Calculated properties

Within r²SCAN, tI-Na2Sn5Zn is found to have a formation energy of -0.1 eV/atom.
F2Pt [P42/mnm] was studied in r²SCAN, where its formation energy equals -1.0 eV/atom.
Rb3Ca2Cl7 [I4/mmm] was studied in r2SCAN+rVV10, where its formation energy equals -2.6 eV/atom.
Within r²SCAN, GePtZr [Pnma] is found to have a formation energy of -1.1 eV/atom.
PtSnZn [R-3m] was studied in r2SCAN+rVV10, where its formation energy equals -0.4 eV/atom.
K2Zn(CO3)2 [R-3m] was studied in r²SCAN, where its formation energy equals -1.7 eV/atom.
CaNSr [R3m] was studied in r²SCAN, where its formation energy equals -0.8 eV/atom.
As3RuSi3 [Cm] was studied in r²SCAN, where its formation energy equals -0.2 eV/atom.
Within HSE, NaScTi2O6 [Pmc21] is found to have a formation energy of -3.1 eV/atom.
InPt2Y [Fm-3m] was studied in GGA-PBEsol, where its formation energy equals -0.9 eV/atom.
BaFe2Al9 [P6/mmm] was studied in r²SCAN, where its formation energy equals -0.3 eV/atom.
Within r²SCAN, CdK2O4Sn [C2] is found to have a formation energy of -1.6 eV/atom.
ClCu [I41/amd] was studied in r²SCAN, where its formation energy equals -0.5 eV/atom. Measurements on ClCu (zincblende, F-43m) find a formation enthalpy of -134.7 kJ/mol (298 K).
Within r2SCAN+rVV10, AlAsSi3 [Cc] is found to have a formation energy of 0.0 eV/atom.
Within r²SCAN, Li3Al2Nb3O12 [R3] is found to have a formation energy of -2.9 eV/atom.
Within rev-vdW-DF2, BiMgI2 [R-3m] (no spin) is found to have a formation energy of -0.8 eV/atom.
Al7B4Ti [P-3m1] was studied in r²SCAN, where its formation energy equals -0.2 eV/atom.
MgNa2S4Ti [P2] was studied in r²SCAN, where its formation energy equals -1.5 eV/atom.
Within r²SCAN, BaSrBi2 [Pmma] is found to have a formation energy of -1.0 eV/atom.
Zn(HCO2)2 [P21/c] was studied in r²SCAN, where its formation energy equals -1.1 eV/atom.
alpha-glycine (C2H5O2N) was studied in r2SCAN+D4, where its formation energy equals -0.6 eV/atom. Measurements on C2H5O2N (P21/c) find a formation enthalpy of -528.4 kJ/mol (298.15 K, Active Thermochemical Tables evaluation).
monoclinic CoSb2 was studied in r²SCAN, where its formation energy equals -0.1 eV/atom. When CoSb2 (P21/c) is measured, the formation enthalpy is -54 kJ/mol (298 K).
Within r²SCAN, BaFO2Sc [P4/mmm] is found to have a formation energy of -3.7 eV/atom.
AgI4Tl3 [I-43m] was studied in r2SCAN+rVV10, where its formation energy equals -0.6 eV/atom.
Within r2SCAN+rVV10, Te2TiZr [P-3m1] is found to have a formation energy of -0.9 eV/atom.
CaHPd2 [Fd-3m] was studied in r²SCAN, where its formation energy equals -0.6 eV/atom.
beta-CrHgO4 was studied in r²SCAN, where its formation energy equals -1.3 eV/atom.
CuNbO3 [C2/m] was studied in r2SCAN+rVV10, where its formation energy equals -2.2 eV/atom.
Li3DyCuAg3 [P4mm] was studied in r²SCAN, where its formation energy equals -0.1 eV/atom.
Within r2SCAN+rVV10, Na3TaO4 [P2/c] is found to have a formation energy of -2.5 eV/atom.
ScZn2 [Imma] was studied in r²SCAN, where its formation energy equals -0.4 eV/atom.
Within r²SCAN, SrNiSi2 [Cmcm] is found to have a formation energy of -0.5 eV/atom.